First-principles data

* rock-salt NaBr (Fm-3m, cubic): r2SCAN volume 26.0 Å³/atom; vs experiment: volume = 26.64 Å³/atom (diffraction)
* Fe₂Mn (Fmmm, orthorhombic), +1.6% (010) biaxial strain: MEAM (force field) volume 12.1 Å³/atom
* VHf (P-6m2, hexagonal): PBEsol volume 17.9 Å³/atom
* GeSi₃O₈ (P3, trigonal): PBEsol volume 16.3 Å³/atom
* C (Fd-3m): LDA volume 5.5 Å³/atom; vs experiment: volume = 5.67 Å³/atom (283 K, diffraction)
* Ge₂Si (Pmn2₁, orthorhombic): PBE volume 22.7 Å³/atom
* SiC (P6₃/mmc, hexagonal), +2% strain applied along the [11-20] axis: LDA volume 8.4 Å³/atom; vs experiment: unstrained SiC (24-layer polytype, R3m): volume = 10.37 Å³/atom (diffraction)
* Al₂Ti₅C₃ (R-3m, rhombohedral), +0.5% (10-10) biaxial strain: PBEsol volume 13.0 Å³/atom
* RuAl2 (I4/mmm), -1% biaxial strain in the (001) plane: MACE-MPA-0 (machine-learned potential) volume 13.6 Å³/atom
* GaInSc₂B₂N₆ (C2, monoclinic): PBEsol volume 11.2 Å³/atom
* NiCo₂Rh (Pmm2, orthorhombic), +2.4% strain applied along the [010] axis: PET-OMat-S (machine-learned potential) volume 12.0 Å³/atom
* Co₃Fe₁₃ (P4/mmm, tetragonal), +3% (001) biaxial strain: r2SCAN volume 11.8 Å³/atom
* Hf₂TaSi₃C₆ (P3m1, trigonal): PET-MAD-S 1.6 (machine-learned potential) volume 12.8 Å³/atom
* Ti3C2Si (P63/mmc), +1% uniaxial strain along [1-100]: PBEsol volume 11.8 Å³/atom; vs experiment: unstrained Ti3C2Si (P63/mmc): volume = 11.96 Å³/atom (diffraction)
* Ti₂SnPb₃O₉ (P4mm, tetragonal): LDA+U volume 12.6 Å³/atom
* W₂VN₃ (R32, rhombohedral), R32 chemical order, 42% hetero-pairs: LDA volume 9.3 Å³/atom
* Ga₂AsSb (Pmm2, orthorhombic), +2.4% (100) biaxial strain: MACE-MPA-0 (machine-learned potential) volume 27.6 Å³/atom
* Mn4Co4CN (P4/mmm), at 1.5 GPa: MACE-MPA-0 (machine-learned potential) volume 10.4 Å³/atom
* SnHf₃O₈ (P-4m2, tetragonal): PBEsol volume 11.0 Å³/atom
* δ-Ni₂Al₃ (P-3m1, trigonal), +1.6% strain applied along the [0001] axis: PBE volume 14.0 Å³/atom
* KNbWO6 (Imma): MACE-MPA-0+D3(BJ) (machine-learned potential) volume 15.8 Å³/atom
* Ge7Si3 (R3m), at 0.5 GPa: GFN1-xTB (tight binding) volume 23.5 Å³/atom
* WPb₃S₆ (Fm-3m, cubic): PBEsol volume 24.9 Å³/atom
* cubic TiSrO₃, at 10 GPa: rSCAN volume 11.4 Å³/atom; vs experiment: TiSrO3 (Pm-3m) at ambient pressure: volume = 11.85 Å³/atom (diffraction)
* mu-Co₇Nb₆ (R-3m, rhombohedral): PBEsol volume 13.2 Å³/atom
* MnCoFe₂ (R-3m, rhombohedral): MEAM (force field) volume 11.8 Å³/atom
* NaTiTeSe (R3m, rhombohedral), at 8 GPa: MACE-MPA-0 (machine-learned potential) volume 20.8 Å³/atom
* Ca₅OS₄ (I4/mmm, tetragonal): PBE+D3 volume 21.4 Å³/atom
* W5Ge3 (I4/mcm): PBEsol volume 15.0 Å³/atom
* Zn₄SeTe₃ (P-4m2, tetragonal): r2SCAN volume 27.0 Å³/atom
* B2 FeRh (Pm-3m): PBEsol volume 13.0 Å³/atom; vs experiment: volume = 13.41 Å³/atom (diffraction)
* PbHg₂MgO₄ (Pmmm, orthorhombic), at 3 GPa: PBE volume 14.1 Å³/atom